Calculated properties

HISS predicts that Cd4HgS3Te2 (R3m) (applied [11-20]–[1-100] shear of +6.75%) has a calculated energy band gap of 0.46 eV. DFT-HSE06 predicts that scandium orthotantalate (Cmc21) has a calculated energy band gap of 5.14 eV. DFT-HSE06 gives TaRuN2 (Pmma) a calculated energy band gap of 0.00 eV. Experiment gives N2 (Pa-3) an optical gap of 8.5 eV (film, 6 K, VUV absorption). HSE06+D3 predicts that N (C2221) (at 2 GPa) has a calculated energy band gap of 9.04 eV. DFT (LDA) gives Al3B2As5 (R3m) a calculated energy band gap of 0.52 eV. DFT (LDA) predicts that ScWN3 (P21/m) (keeping the YWN3 lattice) has a calculated energy band gap of 1.35 eV. Experiment gives ZrSSe (P-3m1) a band gap of 1.46 eV (single crystal, n-type, approximate). HSE06+D3(BJ) gives ZrSSe (P3m1) (P = 4.5 GPa) a calculated energy band gap of 0.83 eV. DFT (LDA) predicts that CdMg2O3 (P-3m1) has a calculated energy band gap of 2.25 eV. DD-RSH-CAM gives MgCdZn3Te5 (R3m) a calculated energy band gap of 2.34 eV. DFT-HSE06 predicts that CsKTe (P4/nmm) has a calculated energy band gap of 2.73 eV. DFT-HSE06 predicts that W4Nb3Mo (Cm) ((001) biaxial strain, ε = +0.75%) has a calculated energy band gap of 0.00 eV. rVV10 gives In5B2Sb3As4 (R3m) a calculated energy band gap of 0.00 eV. DFT-HSE06 gives VTi2SiC4 (P3m1) (uniaxially strained by -0.5% along [11-20]) a calculated energy band gap of 0.00 eV. DFT-HSE06 predicts that TiNi2B2 (I4/mmm) has a calculated energy band gap of 0.00 eV. DFT-HSE06 predicts that Na3Li3TePo2 (Imm2) (uniaxially strained by +0.75% along [001]) has a calculated energy band gap of 2.50 eV. DFT-HSE06 gives K2LiAs (R3m) (keeping the K2LiP lattice) (remark: doubtful: it relaxed to a cell whose proportions differ from the given one's by over 8%) a calculated energy band gap of 0.47 eV.